Formula & Space group & System & Functional & Remark & Result & experimental value \\
\hline
anatase-type tin(IV) oxide & I41/amd & at the lattice parameters of ZrO2 & r2SCAN+SOC & - & average electron effective mass 0.21 m0 & unstrained SnO2 (P42/mnm): electron mass = 0.3 m_e (density-of-states) \\
Co2NiPd6 & Fmmm & biaxially strained by +0.75% in the (001) plane & EAM (force field) & - & atomic volume 13.8 Å^3/atom & - \\
AsBiSn6 & R3m & - & PET-OMat-S (machine-learned potential) & without LO-TO splitting & highest Γ-point phonon frequency 156 cm⁻¹ & - \\
C6H4ClNO & P21 & biaxially strained by +2% in the (100) plane & rev-vdW-DF2 & - & theoretical Eg^dir 0.727 eV & - \\
Au6Ni & R-3m & - & rSCAN & - & theoretical VBM–CBM gap 0.00 eV & - \\
Cd2Fe3Tl & P4/mmm & - & GGA-PBEsol & - & lowest zone-center optical phonon frequency (negative if imaginary) 54.29 cm⁻¹ & - \\
H2K2Te & C2/c & - & AM05 & - & lowest zone-center optical phonon frequency (negative if imaginary) 39.89 cm⁻¹ & - \\
Ir4Mg3Nb & I4/mmm & - & DFT-LDA & doubtful: it includes the strain energy of another functional's geometry & ΔE vs. P4/mmm order 25.07 meV atom⁻¹ & - \\
Co2FeGe4 & C2/m & - & PBEsol+DMFT & - & theoretical VBM–CBM gap 0.00 eV & - \\
InGa4Al2Sb7 & R3m & -3% biaxial strain in the (0001) plane & PET-OMAD-S (machine-learned potential) & - & atomic volume 28.3 Å^3/atom & - \\
FeCoSi & Pnma & +2.4% biaxial strain in the (010) plane & N12 & - & total magnetic moment per atom 0.60 μB/atom & - \\
C22H12S4 & P-1 & - & SG4 & doubtful & mh* (harmonic average over directions) 4.091 m0 & - \\
CdO4Sn3 & I4mm & - & rVV10 & - & atomic volume 18.0 Å^3/atom & - \\
AsCsNa2 & R-3m & - & r²SCAN & - & bulk modulus K 13 GPa & - \\
famatinite-type As4GaIn3 & - & +1.5% axial strain in the [001] direction & CAM-B3LYP & - & theoretical VBM–CBM gap 2.49 eV & unstrained In0.75Ga0.25As (alloy, F-43m): band gap = 0.57 eV (12 K, band-to-band photoluminescence peak) \\
ClF4NO & I4cm & P = 1 GPa & rev-vdW-DF2 & - & atomic volume 13.5 Å^3/atom & - \\
AlCd4GaPd2 & P-6m2 & biaxially strained by -1.2% in the (0001) plane & r2SCAN-L & - & density of states N(E) averaged over approximately EF ± 0.2 eV 0.220 states/eV per atom; ⟨σ∥⟩ (tension positive) -2.277 GPa & - \\
WMoSe4 & Pm & - & GFN1-xTB (tight binding) & doubtful: it relaxed to a cell whose proportions differ from the given one's by over 8% & theoretical VBM–CBM gap 1.19 eV & Mo0.5W0.5Se2 (monolayer, P63/mmc): optical gap = 1.57 eV (monolayer, 300 K, photoluminescence) \\
Ni2PdTi & P4/mmm & - & DFT-LDA & doubtful: it includes the strain energy of another functional's geometry & E_f -0.53 eV/atom & - \\
CrPt3 & Pmmn & - & GGA-PBEsol & not the ground state & atomic volume 14.3 Å^3/atom & CrPt3 (Pm-3m): volume = 14.52 Å³/atom (diffraction) \\
CoGaNiTa & P4/nmm & - & HSE & - & theoretical VBM–CBM gap 0.00 eV & - \\
SrO2 (strontium dioxide) & Pa-3 & - & r²SCAN & - & average electron effective mass 1.80 m0 & - \\
PtSe8Sn2Ti & P2/m & - & vdW-DF2 & - & atomic volume 27.5 Å^3/atom & - \\
face-centered cubic elemental ruthenium & - & biaxially strained by -0.5% in the (111) plane & rSCAN & - & density of states N(E) averaged over approximately EF ± 0.2 eV 1.033 states/eV per atom; average vF 7.135 10⁵ m/s; energy relative to the unstrained structure 1.578 meV atom⁻¹; ⟨σ∥⟩ (tension positive) -3.739 GPa & - \\